Computed values

## rock-salt chromium(III) nitride [Fm$\bar{3}$m, cubic]
optB88-vdW results
remark: the same as without the splitting, since it is a metal in optB88-vdW
highest zone-center phonon frequency with LO-TO splitting: 537 cm-1

## Ni$_{3}$(BO$_{3}$)$_{2}$ (trinickel diborate) [Pnnm, orthorhombic]
DFT-r2SCAN results
calculated E$_{gap}$: 2.51 eV

## chalcocyanite (cupric sulfate)
HSEsol results
static relative permittivity: 7.3
experiment: static permittivity 10.3 (298 K, at 60 MHz)

## CrP$_{4}$ (chromium tetraphosphide) [C2/c, monoclinic]
DFT-PBEsol results
formation energy: -0.38 eV atom⁻¹

## LaIn$_{3}$ [Pm$\bar{3}$m, cubic]
r²SCANh results
V/N: 27.0 A^3/atom

## A15 Nb$_{3}$Pb
revTPSS results
magnetic moment: 0.00 Bohr magnetons per atom

## zinc-blende AlP [F-43m]
SCAN results
calculated direct gap E$_{g}$^dir: 3.92 eV
experiment: smallest direct gap 3.6 eV (cubic, 4.2 K, at Γ point)

## SrIn$_{2}$As$_{2}$ [P6$_{3}$/mmc, hexagonal]
DFT-r2SCAN results
incompressibility: 52 GPa

## titanium tin carbide MAX phase [P6$_{3}$/mmc, hexagonal]
rev-vdW-DF2 results
elastic modulus C$_{33}$: 270 GPa
elastic modulus C$_{44}$: 100 GPa
elastic modulus C$_{66}$: 92.2 GPa

## cadmium silicon diphosphide chalcopyrite
vdW-DF2 results
formation energy: -0.20 eV atom⁻¹
experiment: formation enthalpy -108.8 kJ/mol

## gamma′-trinickel aluminide [Pm$\bar{3}$m, cubic]
OFR2 results
magnetic moment: 0.20 Bohr magnetons per atom
experiment: saturation moment per atom 0.0563 μB (magnetization measurement)

## alpha-tin(II) oxide
HSEsol results
calculated direct gap E$_{g}$^dir: 2.61 eV
experiment: smallest direct gap 2.27 eV

## layered lithium cobalt dioxide [R$\bar{3}$m, rhombohedral]
HSE06+D3 results
calculated E$_{gap}$: 4.33 eV

## Ca$_{2}$CuO$_{3}$ (dicalcium cuprate) [Immm, orthorhombic]
LDA, Reuss's bound, as under hydrostatic pressure results
incompressibility: 131 GPa

## epsilon-tellurium(IV) iodide, using the r2SCAN-rVV10 relaxed structure
HLE17 results
calculated direct gap E$_{g}$^dir: 1.74 eV

## delafossite silver indium oxide [R$\bar{3}$m, rhombohedral]
PBE0 results
calculated E$_{gap}$: 2.34 eV
experiment: band gap 2.05 eV (3-layer polytype, powder, diffuse reflectance)

## HoAu$_{2}$ [I4/mmm, tetragonal]
DFT (LDA) results
lattice parameter a: 3.624 Å
lattice constant c: 8.799 Å
experiment: a = 3.675 Å (C11 type)

## In4(P2S6)3 [P21/c]
B3LYP results
remark: it relaxed far from the starting structure
lattice parameter a: 11.728 Å
lattice parameter b: 10.791 Å
lattice constant c: 18.806 Å
∠(a, c): 101.64 degrees

## NaCl-type thorium nitride
DFT-PBEsol results
V/N: 16.9 A^3/atom
experiment: volume 17.07 Å³/atom (diffraction)

## pyrochlore Y2Ti2O7 [Fd-3m], on the r2SCAN structure
PBEsol-1/2 results
calculated direct gap E$_{g}$^dir: 4.49 eV

## β-Ti$_{3}$Au [Pm$\bar{3}$n, cubic]
AM05 results
formation energy: -0.39 eV atom⁻¹

## Na$_{2}$ZnGe$_{2}$S$_{6}$ [Cc, monoclinic]
LAK results
calculated E$_{gap}$: 2.97 eV
experiment: band gap 3.25 eV

## AlB2-type MgB2 [P6/mmm]
r²SCAN-L results
formation energy: -0.19 eV atom⁻¹
experiment: formation enthalpy -55.66 kJ/mol (calorimetry)

## Mn3Al2Si3O12 [Ia-3d]
optB88-vdW results
calculated direct gap E$_{g}$^dir: 2.45 eV